Computed values

1. Zr₄GaSi (I422): BEEF-vdW volume 20 A^3/atom
2. SrAg₂Al (R-3m): r2SCAN+SOC volume 25 A^3/atom
3. Zr3W (Pm-3n): r2SCAN+SOC volume 21 A^3/atom
4. TiRu2RhAl2 (P2/m): r2SCAN+D3(BJ)-ATM volume 14 A^3/atom
5. Na2POF5 (Imm2): PBEsol (remark: doubtful) volume 15 A^3/atom
6. Ba₃SrSSe₃ (Pmmm): r2SCAN volume 34 A^3/atom
7. LaAuGe (P-6m2): PET-OMat-S (machine-learned potential) volume 24 A^3/atom [experimental value: LaAuGe (P63mc): volume 23.45 Å³/atom (diffraction)]
8. K₂SiCl₆ (Fm-3m): PET-OMat-S (machine-learned potential) volume 27 A^3/atom